Calculated properties

FeS, 2D sheet | DFT-r2SCAN | work function 4.90 eV
HfO₈SiZr₂ in C222 | DFT-HSE06 | calculated smallest direct gap 5.026 eV
Tl in P6₃/mmc | DFT-r2SCAN | volume 30.2 Å³ per atom [experiment: volume = 28.57 Å³/atom (297 K, diffraction)]
Pd3Fe in Pm-3m, on the lattice of Ni3Fe | optB88-vdW | net magnetic moment 0.96 μB per atom [experiment: unstrained Pd3Fe (Cu3Au type, Pm-3m): saturation moment per atom = 1.1 μB (polycrystal, atomically ordered, extrapolated to 0 K, magnetisation)]